First-principles data

r2SCAN predicts that YScO2(O2) in Cm has a volume of 11.7 Å3/atom.

r2SCAN gives orthorhombic tungsten monoboride in Cmcm a volume of 10.4 Å3/atom. Measurements on WB (I41/amd) find a volume of 10.27 Å³/atom (diffraction).

r2SCAN+rVV10 predicts that ZnAlBiTe in R3m has a volume of 30.0 Å3/atom.

r2SCAN+U+rVV10 gives TiF4 in I4/mmm (no spin) a volume of 11.8 Å3/atom.

r2SCAN predicts that Sr4Ti3Nb2O15 in R-3m has a volume of 12.6 Å3/atom.

r2SCAN+rVV10 gives monoclinic Cs2HgSiTe4 in C2/c a volume of 40.4 Å3/atom.

r2SCAN+rVV10 gives Sc2ZrAs2Se in Immm a volume of 20.2 Å3/atom.

r2SCAN predicts that orthorhombic tungsten silicide in C222 has a volume of 13.4 Å3/atom. In the lab, WSi2 (I4/mmm) shows a volume of 13.48 Å³/atom (diffraction).

r2SCAN+U predicts that tetragonal K2Cu4O3 in I4/mmm has a volume of 16.9 Å3/atom.

HSE06 gives monoclinic Si3F10 in P2_1 a volume of 20.2 Å3/atom.

r2SCAN+rVV10 gives SrHfAs2 in R-3m a volume of 24.3 Å3/atom.

r2SCAN predicts that Cs8Zn3BeTi4O16 in C2 has a volume of 18.4 Å3/atom.

r2SCAN gives YSb3S6 in Pmn21 a volume of 25.0 Å3/atom.

r2SCAN predicts that rhombohedral Hf6NbN7 in R3m has a volume of 11.5 Å3/atom.

r2SCAN gives A15 Nb3Ga in Pm-3n a volume of 17.2 Å3/atom. In the lab, it shows a volume of 17.21 Å³/atom (diffraction).

r2SCAN+rVV10 predicts that tetragonal Mo3Sb5Te2 in I4/mmm has a volume of 22.1 Å3/atom.

r2SCAN gives monoclinic Rb22Ca5O16 in Pm a volume of 23.3 Å3/atom.

r2SCAN+U gives gamma-Bi2MoO6 a volume of 13.9 Å3/atom. When it is measured, the volume is 13.62 Å³/atom (diffraction).

r2SCAN predicts that rhombohedral Ba3CeRuO6 in R-3c has a volume of 16.4 Å3/atom.

r2SCAN gives tetragonal Ta5W4B2 in P4/mbm a volume of 14.9 Å3/atom.

r2SCAN+D4 gives triclinic CuGaAlF7 in P-1 a volume of 12.0 Å3/atom.

r2SCAN predicts that rhombohedral Co3Ni3CuSi14 in R3 has a volume of 12.8 Å3/atom.

r2SCAN+rVV10 gives CsBa2I5 in P21/c a volume of 44.9 Å3/atom.

r2SCAN predicts that hexagonal Mg3In2B2 in P-6m2 has a volume of 16.8 Å3/atom.